Relaxed structures from a DFT study of Ir on La's site in La2O3 (P-3m1)

They can include metastable forms and reference structures, such as a clean host or a free molecule. Learned potentials proposed many of the starting structures, and made any amorphous part.

A periodic cell (IrLa23O36, charge -4), relaxed in r2SCAN with forces of up to 0.11 eV/Å left:
60
Lattice="7.8705 0 -6.1266 -3.9353 6.8161 -6.1266 3.9353 6.8161 6.1266" pbc="T T T"
Ir 3.789 8.017 -10.162
O 1.9 5.609 -8.359
O 6.012 5.785 -8.224
La 2.23 7.934 -7.955
La 3.995 4.583 -7.658
La 5.877 8.059 -7.687
O 3.956 9.307 -7.103
O 5.74 3.61 -6.335
O 3.829 6.608 -6.144
O -0.203 6.758 -6.042
O 6.382 10.247 -6.039
La 3.903 9.035 -4.762
La 3.823 2.255 -4.705
La 5.858 5.593 -4.685
La 1.883 5.689 -4.699
La -0.048 9.16 -4.699
La 6.068 12.35 -4.671
O 5.75 1.039 -4.637
La -2.006 5.807 -4.555
La 7.916 9.018 -4.591
O 3.839 4.487 -4.056
O 5.88 7.914 -4.077
O 1.936 7.957 -4.09
O 3.973 11.301 -4.145
O -0.051 4.513 -3.908
O 7.855 4.746 -3.895
O -2.039 8.152 -3.894
O 8.009 11.239 -3.876
O 4.061 2.167 -2.317
O 1.927 5.697 -2.277
O 5.77 5.695 -2.297
O 0.034 9.038 -2.269
O 3.901 9.079 -2.268
O 2.074 12.455 -2.304
O 0 2.262 -2.082
O 7.86 9.023 -2.084
O 9.807 5.732 -1.979
La 3.873 4.469 -1.597
La 7.772 4.708 -1.556
La 1.955 7.926 -1.567
La 5.846 7.934 -1.58
La 3.921 11.304 -1.593
La 1.981 1.088 -1.485
La 0.061 11.335 -1.516
La 0.026 4.511 -1.442
La 9.902 8.02 -1.283
O 0.282 13.324 -0.272
O 2.203 3.482 -0.228
O 7.501 6.768 -0.133
O 2.023 10.095 -0.07
O 0.164 6.843 0.006
O 3.884 6.898 -0.017
O 5.755 10.181 -0.015
O 5.536 3.662 0.069
La 5.862 5.67 1.447
La 3.885 9.091 1.531
La 1.932 5.705 1.579
O 3.851 4.586 2.229
O 5.837 7.977 2.198
O 2.012 7.925 2.307

A periodic cell (IrLa23O36, charge -3, atomic moments summing to 1 μB), relaxed in r2SCAN with forces of up to 0.15 eV/Å left:
60
Lattice="7.8705 0 -6.1266 -3.9353 6.8161 -6.1266 3.9353 6.8161 6.1266" pbc="T T T"
O 1.969 5.588 -8.362
O 5.94 5.75 -8.317
La 5.844 8.054 -7.79
La 3.968 4.49 -7.671
La 1.89 7.834 -7.699
O 3.798 9.003 -7.106
O 5.617 3.457 -6.288
O 0.046 6.67 -6.209
O 6.168 10.268 -6.129
O 3.892 6.407 -6.046
La 5.808 5.601 -4.7
La 1.96 5.651 -4.675
La 7.877 9.042 -4.68
La 3.945 9.078 -4.744
La 0.006 9.248 -4.68
La 5.99 12.486 -4.663
La 3.951 2.22 -4.585
La -1.946 5.627 -4.648
O -1.966 7.904 -4.166
O 5.876 7.904 -4.097
O 1.95 7.995 -4.124
O 3.972 11.338 -4.083
Ir 8.635 2.658 -3.998
O 7.78 4.444 -4.018
O 7.946 11.321 -3.971
O 5.764 1.014 -3.904
O -0.015 4.488 -3.928
O 3.901 4.467 -3.918
O 5.935 5.688 -2.265
O 1.923 5.759 -2.288
O 7.841 9.008 -2.268
O 0.034 9.054 -2.259
O 9.725 5.716 -2.15
O 3.929 9.058 -2.238
O 2.026 12.498 -2.198
O 3.912 2.217 -2.084
O -0.013 2.265 -2.102
La 7.838 4.465 -1.588
La 5.901 7.929 -1.578
La 1.966 7.952 -1.586
La 3.939 11.321 -1.575
La 0.046 4.537 -1.463
La 3.907 4.571 -1.532
La -0.039 11.376 -1.54
La 1.905 1.119 -1.409
La 9.826 7.984 -1.441
O 2.132 3.705 -0.259
O 0.018 13.34 -0.164
O 0.143 6.786 0.015
O 3.95 6.872 -0.045
O 7.774 6.901 -0.021
O 2.016 10.175 -0.021
O 5.825 10.163 -0.032
O 5.618 3.684 0.092
La 1.941 5.668 1.518
La 5.921 5.713 1.491
La 3.943 9.065 1.514
O 3.933 4.656 2.205
O 2.003 7.944 2.205
O 5.875 7.981 2.254

A periodic cell (IrLa47O72, atomic moments summing to 1.9 μB), relaxed in r2SCAN:
120
Lattice="-11.8058 -6.8161 0 0 -13.6322 0 -7.8705 0 12.2532" pbc="T T T"
O -5.933 -17.039 0.012
O -11.807 -13.628 0.022
O -7.884 -13.633 0.009
O -9.841 -10.2 0.011
O -7.885 -6.814 0.031
O -3.937 -6.818 0.008
O -9.938 -17.083 0.181
La -9.743 -14.687 1.481
La -5.841 -14.723 1.508
La -11.806 -11.37 1.497
La -7.846 -11.323 1.491
La -3.895 -11.303 1.501
La -9.88 -7.998 1.465
La -5.935 -7.938 1.501
La -2.037 -7.944 1.456
La -7.769 -4.495 1.485
La -3.91 -4.527 1.489
La -1.915 -1.093 1.502
Ir -10.934 -17.658 1.915
O -11.803 -15.973 2.016
O -9.919 -5.627 2.014
O -7.804 -15.861 2.148
O -2.166 -12.588 2.169
O -9.815 -12.462 2.16
O -5.883 -12.464 2.154
O -11.801 -9.118 2.207
O -7.897 -9.072 2.169
O -3.968 -9.036 2.207
O -5.878 -5.665 2.163
O -1.973 -5.674 2.157
O -3.901 -2.259 2.155
O -11.765 -18.134 3.714
O -13.729 -14.777 3.9
O -9.841 -14.742 3.898
O -7.854 -11.34 3.945
O -9.85 -7.887 3.916
O -7.872 -4.559 3.907
O -3.929 -4.536 3.946
O -5.89 -14.755 3.962
O -11.8 -11.368 3.961
O -3.945 -11.302 3.993
O -13.748 -7.951 4.004
O -5.927 -7.936 3.968
La -13.754 -19.27 4.488
La -11.791 -15.879 4.636
La -7.874 -15.901 4.587
La -13.767 -12.497 4.595
La -9.816 -12.476 4.609
La -5.894 -12.477 4.604
La -11.794 -9.089 4.621
La -7.895 -9.068 4.604
La -3.927 -9.045 4.617
La -9.844 -5.656 4.647
La -5.894 -5.669 4.611
La -3.918 -2.269 4.6
O -9.896 -17.052 6.03
O -13.657 -17.006 6.056
O -11.796 -13.672 6.099
O -15.715 -13.645 6.092
O -7.896 -13.623 6.098
O -13.784 -10.244 6.101
O -9.821 -10.198 6.091
O -7.916 -6.8 6.123
O -11.774 -6.669 6.062
O -5.93 -3.443 6.096
O -3.975 -13.605 6.15
O -5.929 -10.207 6.173
La -15.811 -18.203 7.645
La -13.77 -14.771 7.621
La -9.851 -14.735 7.637
La -15.74 -11.376 7.612
La -11.816 -11.341 7.62
La -13.816 -7.918 7.589
La -9.831 -7.917 7.636
La -7.853 -4.557 7.627
La -11.841 -4.532 7.633
La -5.92 -1.128 7.613
La -7.891 -11.345 7.659
La -5.928 -8.001 7.659
O -15.747 -9.102 8.234
O -11.827 -9.049 8.209
O -7.895 -2.28 8.239
O -15.737 -15.919 8.287
O -11.808 -15.89 8.293
O -13.772 -12.505 8.269
O -9.854 -12.474 8.299
O -5.949 -12.498 8.321
O -7.898 -9.086 8.329
O -5.896 -5.729 8.278
O -13.827 -5.646 8.29
O -9.849 -5.636 8.275
O -9.87 -14.74 10.048
O -11.828 -11.361 10.036
O -17.692 -7.959 10.032
O -13.832 -7.911 10.024
O -9.846 -7.904 10.039
O -7.852 -4.59 10.05
O -15.826 -18.17 10.148
O -17.733 -14.829 10.145
O -13.797 -14.771 10.065
O -15.757 -11.373 10.056
O -7.911 -11.362 10.125
O -11.847 -4.54 10.085
La -15.718 -15.893 10.721
La -11.798 -15.884 10.734
La -17.716 -12.522 10.723
La -13.765 -12.485 10.724
La -15.748 -9.096 10.703
La -11.832 -9.067 10.695
La -13.818 -5.674 10.726
La -9.855 -5.65 10.721
La -7.886 -2.272 10.707
La -17.808 -19.364 10.825
La -9.861 -12.488 10.803
La -7.97 -9.117 10.83
O -10.116 -10.004 12.104
O -7.853 -0.312 12.098
O -11.847 -13.64 12.162
O -13.83 -10.181 12.221
O -9.842 -3.446 12.205

A periodic cell (IrLa47O72, charge +2, atomic moments summing to 1.9 μB), relaxed in r2SCAN:
120
Lattice="-11.8058 -6.8161 0 0 -13.6322 0 -7.8705 0 12.2532" pbc="T T T"
O -11.826 -19.971 0.134
O -10.274 -17.259 0.134
O -11.801 -13.837 0.149
O -3.76 -13.54 0.151
O -1.454 -10.533 0.155
O -8.063 -6.709 0.164
Ir -11.8 -18.185 1.234
La -9.919 -14.848 1.528
La -5.872 -14.758 1.485
La -11.803 -11.397 1.486
La -7.869 -11.366 1.526
La -3.828 -11.418 1.535
La -1.889 -8.015 1.515
La -9.852 -7.866 1.517
La -5.922 -7.941 1.483
La -7.936 -4.568 1.49
La -3.928 -4.548 1.48
La -1.942 -1.055 1.508
O -7.894 -15.917 2.011
O -11.79 -9.067 2.015
O -3.9 -9.124 1.994
O -5.853 -12.463 2.149
O -7.921 -9.072 2.148
O -5.945 -5.655 2.111
O -1.962 -5.744 2.115
O -3.892 -2.252 2.118
O -9.828 -12.555 2.15
O -10.345 -5.389 2.228
O -11.809 -16.413 2.252
O -1.531 -12.253 2.252
O -7.942 -4.593 3.832
O -13.715 -14.8 3.856
O -9.903 -14.812 3.891
O -5.901 -14.769 3.885
O -11.803 -11.366 3.887
O -3.875 -11.405 3.89
O -5.903 -7.957 3.88
O -13.775 -7.892 3.857
O -9.837 -7.863 3.873
O -3.934 -4.551 3.908
O -7.872 -11.361 4.014
La -7.868 -15.926 4.587
La -13.773 -12.513 4.577
La -9.869 -12.531 4.588
La -5.865 -12.514 4.593
La -11.816 -9.083 4.592
La -3.919 -9.087 4.589
La -7.881 -9.047 4.587
La -5.915 -5.673 4.567
La -3.922 -2.272 4.574
La -13.759 -19.33 4.695
La -11.827 -15.917 4.694
La -9.822 -5.669 4.726
O -11.799 -18.186 5.042
O -11.851 -13.643 6.046
O -7.864 -6.771 6.038
O -3.908 -0.036 6.046
O -7.868 -13.751 6.113
O -13.773 -10.188 6.067
O -9.935 -10.162 6.115
O -5.805 -10.169 6.114
O -3.9 -6.839 6.069
O -5.945 -3.443 6.057
O -14.039 -16.835 6.185
O -11.847 -7.157 6.197
O -9.511 -3.303 6.189
La -9.74 -14.819 7.646
La -13.747 -14.747 7.636
La -15.741 -11.366 7.611
La -7.87 -11.36 7.554
La -13.811 -7.952 7.632
La -5.88 -7.965 7.64
La -11.806 -4.553 7.598
La -7.853 -4.576 7.647
La -5.92 -1.141 7.648
La -15.754 -18.075 7.656
La -11.805 -11.346 7.652
La -9.926 -8.024 7.665
O -11.752 -15.928 8.248
O -9.846 -12.513 8.222
O -5.895 -12.498 8.229
O -7.868 -9.075 8.226
O -13.756 -12.45 8.309
O -15.795 -9.106 8.302
O -9.875 -5.726 8.259
O -5.866 -5.721 8.307
O -13.787 -5.632 8.252
O -15.711 -15.82 8.402
O -11.901 -9.113 8.409
O -7.805 -2.34 8.404
O -7.877 -11.36 9.903
O -9.751 -14.78 10.15
O -13.662 -14.721 10.129
O -15.741 -11.363 10.052
O -13.882 -7.885 10.127
O -7.878 -4.666 10.136
O -11.806 -4.55 10.076
O -15.79 -18.1 10.164
O -17.694 -14.835 10.166
O -11.74 -11.316 10.188
O -9.884 -8.045 10.176
O -17.776 -7.923 10.176
La -17.766 -19.272 10.711
La -11.733 -15.941 10.738
La -9.783 -12.495 10.692
La -15.814 -9.123 10.75
La -7.862 -9.142 10.695
La -9.9 -5.736 10.744
La -13.786 -5.604 10.736
La -15.608 -15.806 10.761
La -17.646 -12.543 10.756
La -13.763 -12.424 10.759
La -11.971 -9.02 10.766
La -7.852 -2.437 10.761
O -13.728 -17.024 12.206
O -15.683 -13.58 12.195
O -17.687 -10.286 12.206
O -13.853 -10.204 12.197
O -11.864 -6.783 12.197
O -9.842 -3.472 12.202

A periodic cell (IrLa47O72, charge +4, atomic moments summing to 1.9 μB), relaxed in r2SCAN:
120
Lattice="-11.8058 -6.8161 0 0 -13.6322 0 -7.8705 0 12.2532" pbc="T T T"
O -11.783 -13.879 0.137
O -8.088 -6.698 0.147
O -11.805 -19.841 0.156
O -10.362 -17.345 0.153
O -3.744 -13.508 0.155
O -1.457 -10.512 0.15
Ir -11.82 -18.166 1.262
La -9.867 -14.776 1.498
La -5.905 -14.764 1.49
La -11.8 -11.365 1.488
La -3.889 -11.397 1.522
La -7.874 -11.339 1.52
La -1.913 -7.986 1.498
La -9.846 -7.868 1.527
La -5.918 -7.944 1.486
La -7.947 -4.579 1.506
La -3.942 -4.56 1.469
La -1.983 -1.111 1.473
O -7.907 -15.935 2.033
O -11.796 -9.042 2.022
O -9.826 -12.526 2.142
O -5.872 -12.465 2.149
O -3.908 -9.11 2.053
O -5.963 -5.657 2.107
O -1.962 -5.734 2.1
O -3.915 -2.266 2.091
O -7.924 -9.05 2.158
O -11.803 -16.488 2.265
O -1.462 -12.195 2.264
O -10.391 -5.363 2.303
O -13.802 -7.912 3.818
O -7.976 -4.614 3.844
O -13.706 -14.804 3.852
O -9.88 -14.772 3.858
O -5.905 -14.771 3.893
O -11.807 -11.358 3.89
O -3.874 -11.401 3.887
O -5.897 -7.954 3.902
O -9.843 -7.828 3.88
O -3.949 -4.559 3.89
O -7.872 -11.336 4.007
La -7.878 -15.932 4.582
La -13.788 -12.503 4.565
La -9.856 -12.496 4.587
La -5.884 -12.508 4.587
La -11.821 -9.069 4.578
La -3.94 -9.072 4.553
La -7.902 -9.021 4.593
La -5.939 -5.661 4.566
La -3.939 -2.294 4.563
La -13.82 -19.403 4.705
La -11.772 -15.816 4.702
La -9.876 -5.64 4.761
O -11.985 -18.07 5.183
O -11.843 -13.678 6.047
O -7.95 -6.737 6.019
O -15.674 -13.659 6.064
O -7.878 -13.741 6.112
O -13.795 -10.184 6.067
O -9.928 -10.156 6.104
O -5.773 -10.186 6.112
O -11.847 -7.112 6.14
O -15.689 -6.822 6.055
O -5.935 -3.457 6.051
O -9.552 -3.316 6.137
O -13.854 -16.951 6.154
La -7.878 -11.358 7.538
La -15.741 -11.362 7.609
La -11.796 -11.31 7.634
La -13.818 -7.96 7.644
La -9.907 -8.01 7.645
La -5.83 -7.998 7.62
La -7.851 -4.607 7.639
La -5.939 -1.167 7.628
La -15.785 -18.157 7.661
La -9.727 -14.807 7.653
La -13.686 -14.671 7.661
La -11.807 -4.55 7.665
O -9.857 -12.505 8.21
O -5.903 -12.522 8.216
O -7.85 -9.063 8.192
O -15.613 -15.871 8.298
O -11.739 -15.91 8.282
O -13.743 -12.429 8.313
O -15.803 -9.104 8.302
O -9.873 -5.724 8.283
O -5.86 -5.747 8.288
O -13.795 -5.643 8.285
O -11.894 -9.087 8.386
O -7.818 -2.37 8.383
O -7.878 -11.353 9.884
O -15.814 -18.109 10.133
O -17.646 -14.875 10.122
O -13.644 -14.687 10.123
O -15.741 -11.367 10.071
O -13.886 -7.894 10.145
O -7.864 -4.688 10.143
O -11.806 -4.551 10.136
O -9.73 -14.76 10.166
O -11.747 -11.301 10.164
O -9.87 -8.046 10.156
O -17.791 -7.934 10.155
La -17.766 -19.295 10.676
La -11.717 -15.925 10.746
La -15.562 -15.823 10.716
La -17.637 -12.571 10.735
La -9.798 -12.473 10.67
La -15.83 -9.116 10.746
La -7.857 -9.132 10.657
La -11.958 -9.012 10.749
La -9.886 -5.752 10.748
La -13.809 -5.608 10.749
La -7.847 -2.459 10.749
La -13.752 -12.402 10.762
O -13.785 -17.023 12.191
O -15.737 -13.633 12.228
O -17.684 -10.245 12.225
O -13.8 -10.226 12.244
O -11.823 -6.83 12.233
O -9.829 -3.413 12.233

A periodic cell (IrLa47O72, charge -2), relaxed in r2SCAN:
120
Lattice="-11.8058 -6.8161 0 0 -13.6322 0 -7.8705 0 12.2532" pbc="T T T"
O -5.871 -17.01 0.006
O -9.853 -10.252 -0.001
O -5.932 -10.196 0.013
O -1.952 -3.429 -0.001
O -11.807 -6.886 0.175
La -9.811 -14.821 1.517
La -5.872 -14.743 1.521
La -11.806 -11.44 1.529
La -7.866 -11.37 1.51
La -3.954 -11.309 1.51
La -9.891 -7.998 1.542
La -1.975 -8.008 1.524
La -5.93 -7.942 1.523
La -7.849 -4.499 1.511
La -3.934 -4.543 1.512
La -1.914 -1.173 1.55
Ir -11.8 -19.353 2.02
O -2.054 -12.477 2.035
O -9.74 -5.675 2.045
O -7.819 -15.894 2.228
O -11.797 -15.64 2.189
O -9.822 -12.521 2.179
O -5.901 -12.477 2.195
O -11.811 -9.224 2.219
O -7.862 -9.107 2.19
O -3.971 -9.067 2.233
O -5.89 -5.673 2.19
O -1.989 -5.708 2.187
O -3.943 -2.284 2.196
O -11.792 -18.181 3.746
O -13.795 -14.782 4.027
O -9.787 -14.78 4.009
O -5.896 -14.748 3.991
O -11.81 -11.399 4.005
O -7.872 -11.378 3.966
O -3.916 -11.358 3.979
O -13.809 -7.983 4.005
O -9.811 -8.003 3.994
O -5.912 -7.948 3.991
O -7.873 -4.552 3.975
O -3.938 -4.549 3.978
La -13.713 -19.313 4.526
La -11.783 -15.944 4.511
La -9.877 -5.702 4.528
La -7.852 -15.917 4.649
La -13.784 -12.508 4.638
La -9.832 -12.512 4.631
La -5.89 -12.485 4.635
La -11.809 -9.088 4.616
La -7.86 -9.116 4.636
La -5.91 -5.688 4.632
La -3.956 -2.28 4.641
La -3.942 -9.092 4.654
O -13.679 -17.089 6.101
O -5.917 -10.25 6.127
O -13.8 -10.215 6.146
O -9.812 -10.25 6.149
O -11.801 -6.76 6.073
O -3.946 -6.795 6.13
O -9.871 -3.469 6.099
O -5.922 -3.406 6.126
O -11.767 -13.608 6.185
O -7.856 -13.596 6.198
O -3.973 -13.614 6.185
O -7.861 -6.838 6.165
La -15.736 -18.203 7.645
La -13.733 -14.761 7.608
La -11.785 -11.359 7.649
La -15.746 -11.344 7.646
La -13.792 -7.934 7.619
La -9.805 -7.942 7.632
La -5.91 -7.944 7.646
La -11.793 -4.523 7.613
La -7.889 -4.536 7.621
La -9.843 -14.706 7.681
La -7.868 -11.355 7.711
La -5.922 -1.075 7.696
O -15.721 -15.907 8.228
O -11.8 -9.063 8.24
O -11.764 -15.878 8.315
O -13.778 -12.489 8.269
O -15.777 -9.062 8.302
O -7.862 -9.096 8.341
O -13.755 -5.676 8.288
O -9.833 -5.674 8.294
O -5.914 -5.66 8.284
O -7.888 -2.252 8.307
O -9.822 -12.467 8.378
O -5.907 -12.461 8.382
O -13.738 -14.75 10.023
O -13.808 -7.939 10.033
O -9.81 -7.921 10.048
O -15.718 -18.188 10.071
O -17.715 -14.733 10.05
O -11.819 -11.363 10.071
O -15.744 -11.335 10.073
O -11.796 -4.516 10.075
O -7.873 -4.516 10.061
O -9.816 -14.703 10.172
O -7.869 -11.34 10.192
O -17.739 -7.895 10.164
La -15.733 -15.89 10.712
La -17.716 -12.482 10.741
La -13.772 -12.502 10.737
La -11.798 -9.064 10.714
La -13.756 -5.683 10.739
La -9.837 -5.672 10.739
La -11.8 -15.873 10.759
La -15.746 -9.052 10.759
La -7.868 -9.069 10.834
La -7.877 -2.278 10.766
La -17.695 -19.218 10.901
La -9.843 -12.398 10.906
O -17.416 -16.871 12.111
O -10.107 -10.044 12.104
O -15.69 -13.604 12.235
O -11.902 -13.626 12.229
O -15.661 -6.823 12.225
O -11.843 -6.787 12.216
O -7.862 -6.77 12.179

A periodic cell (IrLa47O72, charge -1, atomic moments summing to 1 μB), relaxed in r2SCAN:
120
Lattice="-11.8058 -6.8161 0 0 -13.6322 0 -7.8705 0 12.2532" pbc="T T T"
O -5.914 -10.215 0.005
O -11.806 -6.822 0.141
La -9.814 -14.833 1.492
La -5.879 -14.75 1.507
La -11.803 -11.438 1.509
La -7.86 -11.384 1.491
La -3.942 -11.321 1.486
La -9.865 -8.02 1.509
La -1.971 -8.015 1.503
La -5.924 -7.949 1.504
La -3.941 -4.562 1.495
La -7.862 -4.506 1.481
La -1.941 -1.196 1.517
Ir -11.803 -19.299 1.923
O -1.975 -12.477 2.071
O -9.827 -5.67 2.072
O -7.819 -15.907 2.206
O -11.797 -15.676 2.154
O -9.822 -12.533 2.154
O -5.891 -12.485 2.175
O -11.809 -9.197 2.187
O -7.867 -9.112 2.165
O -3.971 -9.084 2.211
O -5.902 -5.679 2.166
O -1.984 -5.713 2.162
O -3.938 -2.292 2.173
O -11.8 -18.249 3.705
O -7.871 -11.382 3.943
O -7.886 -4.572 3.94
O -13.792 -14.798 4
O -9.794 -14.797 3.984
O -5.891 -14.758 3.97
O -11.806 -11.395 3.977
O -3.909 -11.376 3.95
O -13.795 -7.968 3.962
O -9.824 -7.986 3.952
O -5.917 -7.957 3.965
O -3.936 -4.554 3.954
La -11.787 -15.973 4.472
La -13.75 -19.324 4.607
La -7.847 -15.929 4.621
La -13.783 -12.52 4.608
La -9.831 -12.523 4.608
La -5.894 -12.493 4.615
La -11.811 -9.094 4.605
La -7.87 -9.118 4.614
La -3.946 -9.099 4.629
La -9.846 -5.705 4.603
La -5.907 -5.692 4.607
La -3.944 -2.287 4.624
O -15.745 -20.428 6.144
O -13.676 -17.13 6.066
O -13.794 -10.21 6.118
O -9.82 -10.23 6.122
O -5.915 -10.247 6.107
O -11.8 -6.755 6.058
O -7.885 -6.826 6.128
O -3.947 -6.808 6.103
O -9.887 -3.516 6.054
O -5.925 -3.417 6.103
O -11.768 -13.618 6.154
O -7.86 -13.62 6.161
La -15.734 -18.204 7.636
La -13.727 -14.761 7.586
La -9.845 -14.704 7.647
La -15.749 -11.356 7.624
La -11.797 -11.359 7.618
La -13.798 -7.951 7.62
La -9.809 -7.955 7.636
La -5.902 -7.953 7.633
La -7.873 -4.551 7.618
La -11.788 -4.528 7.622
La -7.866 -11.357 7.665
La -5.928 -1.095 7.662
O -15.711 -15.907 8.21
O -13.785 -12.496 8.246
O -11.806 -9.068 8.237
O -11.763 -15.884 8.293
O -9.827 -12.467 8.333
O -5.906 -12.474 8.336
O -15.784 -9.074 8.284
O -7.858 -9.098 8.315
O -13.75 -5.688 8.274
O -9.827 -5.683 8.287
O -5.909 -5.676 8.273
O -7.895 -2.267 8.279
O -15.715 -18.195 10.038
O -17.709 -14.751 10.044
O -13.722 -14.745 10.019
O -11.826 -11.368 10.034
O -13.825 -7.943 10.04
O -9.812 -7.935 10.048
O -9.811 -14.707 10.138
O -15.747 -11.346 10.059
O -7.866 -11.336 10.139
O -17.749 -7.908 10.133
O -11.792 -4.522 10.072
O -7.867 -4.52 10.053
La -15.72 -15.899 10.697
La -11.789 -15.882 10.732
La -17.717 -12.501 10.727
La -13.774 -12.495 10.717
La -15.763 -9.067 10.734
La -11.808 -9.075 10.709
La -13.755 -5.68 10.73
La -9.83 -5.686 10.733
La -7.881 -2.288 10.734
La -17.695 -19.226 10.839
La -9.846 -12.402 10.836
La -7.869 -9.079 10.811
O -17.393 -16.912 12.097
O -10.122 -10.078 12.092
O -13.755 -17.027 12.245
O -15.682 -13.609 12.221
O -11.842 -13.621 12.247
O -17.717 -10.237 12.243
O -15.718 -6.812 12.242
O -11.845 -6.793 12.21
O -7.869 -6.775 12.162
O -9.825 -3.411 12.245

A periodic cell (IrLa47O72, charge +1, atomic moments summing to 2.8 μB), relaxed in r2SCAN:
120
Lattice="-11.8058 -6.8161 0 0 -13.6322 0 -7.8705 0 12.2532" pbc="T T T"
O -5.928 -17.043 0.007
O -11.798 -13.646 0.03
O -7.891 -13.62 0.004
O -9.834 -10.185 0.006
O -7.895 -6.802 0.035
O -10.088 -17.162 0.292
La -2.043 -7.932 1.444
La -5.86 -14.73 1.491
La -9.769 -14.634 1.466
La -11.808 -11.351 1.486
La -7.832 -11.317 1.481
La -3.884 -11.31 1.496
La -9.871 -8.006 1.455
La -5.924 -7.949 1.493
La -7.739 -4.537 1.466
La -3.902 -4.516 1.473
La -1.919 -1.07 1.496
Ir -10.997 -17.69 1.916
O -11.816 -15.981 2.041
O -9.936 -5.628 2.03
O -7.855 -15.886 2.086
O -5.875 -12.47 2.141
O -9.813 -12.444 2.15
O -5.867 -5.669 2.149
O -1.968 -5.661 2.142
O -3.904 -2.246 2.139
O -2.123 -12.556 2.183
O -11.805 -9.103 2.192
O -7.886 -9.072 2.164
O -3.961 -9.041 2.196
O -11.715 -18.105 3.654
O -13.733 -14.756 3.895
O -5.913 -14.77 3.934
O -9.851 -14.733 3.869
O -11.793 -11.357 3.948
O -7.846 -11.338 3.938
O -9.839 -7.896 3.91
O -7.873 -4.566 3.87
O -3.932 -4.529 3.929
O -3.946 -11.304 3.983
O -13.754 -7.941 3.994
O -5.919 -7.935 3.962
La -13.776 -19.275 4.509
La -7.894 -15.91 4.553
La -13.767 -12.475 4.581
La -9.81 -12.463 4.604
La -5.893 -12.487 4.588
La -11.797 -9.082 4.605
La -7.883 -9.072 4.597
La -3.922 -9.043 4.606
La -5.885 -5.668 4.604
La -3.922 -2.267 4.581
La -11.803 -15.821 4.675
La -9.8 -5.69 4.685
O -9.902 -17.055 5.99
O -13.633 -17.014 6.016
O -11.766 -6.645 6.034
O -11.79 -13.678 6.075
O -7.899 -13.63 6.089
O -3.957 -13.588 6.103
O -13.782 -10.24 6.086
O -9.82 -10.202 6.085
O -7.929 -6.773 6.088
O -3.913 -6.821 6.092
O -5.943 -3.449 6.087
O -5.915 -10.202 6.181
La -15.818 -18.199 7.639
La -13.759 -14.749 7.618
La -9.835 -14.721 7.635
La -15.734 -11.377 7.597
La -11.807 -11.326 7.61
La -7.883 -11.336 7.643
La -13.824 -7.916 7.58
La -9.839 -7.912 7.623
La -7.843 -4.556 7.63
La -11.84 -4.522 7.622
La -5.928 -1.145 7.583
La -5.912 -8.004 7.656
O -15.747 -9.101 8.212
O -11.833 -9.037 8.194
O -7.896 -2.284 8.234
O -15.715 -15.913 8.284
O -11.8 -15.879 8.275
O -13.76 -12.494 8.259
O -9.844 -12.462 8.288
O -5.942 -12.514 8.299
O -7.9 -9.067 8.308
O -5.892 -5.739 8.278
O -13.833 -5.637 8.279
O -9.849 -5.627 8.258
O -9.859 -14.729 10.039
O -15.749 -11.372 10.043
O -11.817 -11.345 10.025
O -17.692 -7.976 10.004
O -13.838 -7.904 10.014
O -9.855 -7.889 10.015
O -13.778 -14.753 10.061
O -7.889 -11.345 10.108
O -7.846 -4.595 10.052
O -11.847 -4.529 10.074
O -15.842 -18.153 10.168
O -17.72 -14.851 10.164
La -15.677 -15.872 10.705
La -11.777 -15.873 10.726
La -17.705 -12.521 10.713
La -13.747 -12.464 10.719
La -15.745 -9.101 10.685
La -11.835 -9.056 10.689
La -13.814 -5.666 10.709
La -9.861 -5.637 10.709
La -7.887 -2.275 10.704
La -17.807 -19.407 10.777
La -9.847 -12.474 10.784
La -8.002 -9.09 10.786
O -10.092 -9.986 12.085
O -7.835 -0.293 12.076
O -11.82 -13.621 12.168
O -13.822 -10.18 12.208
O -11.799 -6.817 12.247
O -9.842 -3.436 12.184
